First-principles data

Task: estimate the GFN1-xTB (tight binding) result for ZrTiS4 (P4/nbm) (started as P4/nbm) (remark: doubtful: the gap is so narrow that the bands may be crossed or inverted).
Answer: theoretical minimum direct band gap 0.106 eV

Task: estimate the r²SCAN+D3(BJ)-ATM+SOC result for a 2D form of ReWS2Se2.
Answer: theoretical minimum direct band gap 0.490 eV

Task: estimate the PBE0+D3(BJ) result for Ga3InSc2N6 (Cm, No. 8).
Answer: theoretical minimum direct band gap 3.049 eV

Q: What does GW (G0W0@PBE) give for BN (Fmm2, No. 42)?
A: The theoretical minimum direct band gap is 6.221 eV.
As measured, BN (hexagonal (layered), P63/mmc) has a smallest direct gap of 6.42 eV (film, 300 K, photocurrent excitation spectroscopy).

Q: What does HSE06@PBE give for Al2LuLaO6 (Imm2, No. 44) (biaxial ε∥ = -1.5%, (100) plane)?
A: The theoretical minimum direct band gap is 6.343 eV.

Q: What does DFT-PBEsol give for a 2D form of As2S3 (at the lattice parameters of As2Se3)?
A: The theoretical minimum direct band gap is 0.701 eV.

Task: estimate the LAK result for a 2D form of SiP.
Answer: theoretical minimum direct band gap 2.318 eV

Task: estimate the DFT-PBE result for ordered Ge0.125Si0.875 (I-42m, No. 121) (biaxial ε∥ = -0.5%, (001) plane).
Answer: theoretical minimum direct band gap 0.720 eV

Q: What does GW (G0W0@PBE) give for TiO2 (Fd-3m) (at 4.5 GPa)?
A: The theoretical minimum direct band gap is 5.752 eV.
In the lab, TiO2 (anatase, I41/amd) at ambient pressure shows a smallest direct gap of 3.98 eV (experiment quoted from earlier work).

Q: What does PBE+D3 give for β-Ge3N4 (P63/m)?
A: The theoretical minimum direct band gap is 1.781 eV.

Task: estimate the HSE06@PBE result for Ge3Si3N8 (Pm) (-3% biaxial strain in the (001) plane).
Answer: theoretical minimum direct band gap 4.683 eV

Q: What does DFT-PBE give for ordered Zr0.25Ti0.75O2 (Cm, No. 8) (sheared by +4.5% between the [001] and [010] axes) (remark: doubtful: the cells may differ in a second way, such as a distortion that only some of them made, so their differences needn't come from the stated change)?
A: The theoretical minimum direct band gap is 2.603 eV.

Q: What does revPBE give for WZ AlAs?
A: The theoretical minimum direct band gap is 1.842 eV.
When AlAs (zincblende, F-43m) is measured, the smallest direct gap is 3.02 eV (300 K).

Q: What does HSE06@PBE give for Mg2SnSiN4 (I-4)?
A: The theoretical minimum direct band gap is 3.687 eV.

Task: estimate the DFT-HSE06 result for CdCsCl3 (Pm-3m, No. 221) (at the lattice parameters of CsCdBr3).
Answer: theoretical minimum direct band gap 3.011 eV
When unstrained CdCsCl3 (P63/mmc) is measured, the optical gap is 4.75 eV (optical absorption).

Task: estimate the GW (G0W0@PBE) result for ordered Sn0.5Si0.5C (P63mc, No. 186).
Answer: theoretical minimum direct band gap 2.836 eV